Calculated properties

Task: estimate the PET-OMat-S (machine-learned potential) result for ordered Ba0.5Sr0.5LaI5 (C2, #5).
Answer: ΔEf -1.71 eV/atom

Q: What does DFT-r2SCAN give for SnPb3Te4 (Pm-3m)?
A: The ΔEf is -0.44 eV/atom.

Task: estimate the r2SCAN+SOC result for Mo2HfTaP4 (Pmm2, #25).
Answer: ΔEf -0.90 eV/atom

Task: estimate the DFT-PBEsol result for Zn3Ru2CuTi6 (Cmmm, #65).
Answer: ΔEf -0.35 eV/atom

Task: estimate the DFT-HSE06 result for Nb2AlC2 (Immm, #71).
Answer: ΔEf -0.30 eV/atom

Q: What does MACE-MPA-0 (machine-learned potential) give for Ga2Ag3Dy (P6/mmm, #191)?
A: The ΔEf is -0.22 eV/atom.

Task: estimate the DFT (LDA) result for Ca2RuZn6 (P-3m1).
Answer: ΔEf -0.21 eV/atom

Q: What does LAK give for CoAsTe (Pmn21, #31) (remark: doubtful: it includes the strain energy of another functional's geometry)?
A: The ΔEf is -0.04 eV/atom.

Q: What does r2SCAN+rVV10 give for SnPtSb (Pmn21, #31)?
A: The ΔEf is -0.49 eV/atom.

As measured, SrSi2 (I41/amd) has a formation enthalpy of -120.9 kJ/mol (298 K, Knudsen effusion mass spectrometry and weight loss).
Q: What does DFT-PBEsol give for SrSi2 (P63mc, #186)?
A: The ΔEf is -0.39 eV/atom.

Q: What does r2SCAN+rVV10 give for ordered Zr0.5Ti0.5Au4 (P4/m, #83)?
A: The ΔEf is -0.38 eV/atom.

Q: What does HSE06+D3(BJ) give for SnZr2S2Se4 (P3m1, #156)?
A: The ΔEf is -1.26 eV/atom.

Q: What does rVV10 give for ordered ZrS0.5Te1.25Se0.25 (P1, #1) (remark: doubtful: it relaxed to a cell whose proportions differ from the given one's by over 8%)?
A: The ΔEf is -1.11 eV/atom.

Q: What does SevenNet-l3i5 (machine-learned potential) give for AlCu2Mo (P2/m, #10)?
A: The ΔEf is 0.10 eV/atom.

Q: What does DFT-PBEsol give for RbIF6 (R-3, #148)?
A: The ΔEf is -2.02 eV/atom.

Q: What does LAK give for RaIn2Br6 (R3) (remark: doubtful: it includes the strain energy of another functional's geometry)?
A: The ΔEf is -1.56 eV/atom.